Simulation summary

crystal  space group  system  functional  remark  result  observed
PtNiO₄  C2/m  (100)-plane biaxial strain: -2%  rev-vdW-DF2  -  volume 11 Å³/atom  -
RuPd  P4/mmm  -  LDA (VWN)  -  density of electronic states g(E) within roughly 0.4 eV on either side of the Fermi level 1.477 states/eV per atom  -
LaYSc₂O₆  P-3m1  (0001)-plane biaxial strain: +1.5%  LDA  -  calculated direct band gap 3.187 eV  -
WNb₂ReS₈  Pmm2  (001)-plane biaxial strain: -1%  GFN1-xTB (tight binding)  doubtful: it relaxed to a cell whose proportions differ from the given one's by over 8%  density of electronic states g(E) within roughly 0.4 eV on either side of the Fermi level 0.426 states/eV per atom; strain energy per atom 1.313 meV per atom; average in-plane normal stress (+ tensile, − compressive) -1.418 GPa  -
L12 Pd3Fe  Pm-3m  -  PBE  -  volume 15 Å³/atom  -
CdCoO₂  P-4m2  +1% [110] uniaxial strain  PBEsol  -  total magnetic moment per atom 0.0 Bohr magnetons per atom  -
CoCuAl  Fmmm  -  PBEsol  -  density of electronic states g(E) within roughly 0.2 eV on either side of the Fermi level 0.579 states/eV per atom; degree of spin polarisation around E_F -53.41 %; largest local magnetic moment (spin contribution) 1.205 μB  -
GaAl₃N₄  Pm  +3.6% [100] uniaxial strain  PBEsol  -  maximum first-shell N–neighbour separation r_max 1.970 Å; average lateral strain -0.867 %  -
Ba₃CaF₈  Pm-3m  -  PBE  -  wavenumber of the lowest-lying optical phonon at the Brillouin zone centre (negative if imaginary) -33.74 cm^-1; orientationally averaged electronic relative permittivity ε_r,∞ 2.330; directionally averaged long-wavelength refractive index 1.526; birefringence (n_e − n_o) 0.000  -
Cd₅Zn₃Te₈  Cm  -  PBE  -  calculated band gap 0.7 eV  -
Zr₄CN₃  Cmmm  -  revTPSS  -  density of electronic states g(E) within roughly 0.2 eV on either side of the Fermi level 0.284 states/eV per atom  -
Cd₃S₂Se  P3m1  -  Stillinger-Weber (force field)  -  second-order elastic constant C44 35.12 GPa; Poisson's ratio (Hill) 0.235; polycrystalline longitudinal sound velocity 4.590 km s⁻¹; aggregate shear-wave velocity V_S 2.702 km s⁻¹; Debye temperature derived from elastic moduli 301.9 K  -
LaCuGa₃  I-4m2  -  PBE  -  calculated band gap 0.0 eV  LaCuGa3 (I4mm): band gap 0 eV (a metal, no gap)
zinc-blende magnesium selenide  -  -  HSE06  -  calculated band gap 3.6 eV  band gap 4.0 eV (zincblende)
Mg₂ZrSnO₆  P4/mmm  -  LDA  -  volume 13 Å³/atom  -
CsCu2I3  Cmcm  +2.25% biaxial strain in the (010) plane  PBE  -  average electron effective mass 0.27 mₑ  -
MgSnP₂  R3m  -  PBEsol  -  ΔH_f -0.2 eV per atom  -
LaScTa₂O₈  P2  -  PBE  doubtful  average electron effective mass 2.38 mₑ  -
GeSb₂STe₃  -  2D form  PBEsol  doubtful  VBM depth below vacuum 4.9 eV  -
vanadium(II) bromide (VBr₂)  P-3m1  at the lattice parameters of VI₂  PET-OMat-S+D3(BJ) (machine-learned potential)  -  K_0 6 GPa  -
thallium lead iodide (TlPbI₃)  Pm-3m  -  PBEsol  -  average electron effective mass 0.13 mₑ  -
Al4NPAs2  Cm  -  PBEsol  doubtful: it includes the strain energy of another functional's geometry  ΔH_f -0.6 eV per atom  -
MgZnO2  P3m1  -0.8% biaxial strain in the (0001) plane  PBE  -  average electron effective mass 0.26 mₑ  -
SiGe  P21  -  PBEsol  -  K_0 69 GPa  -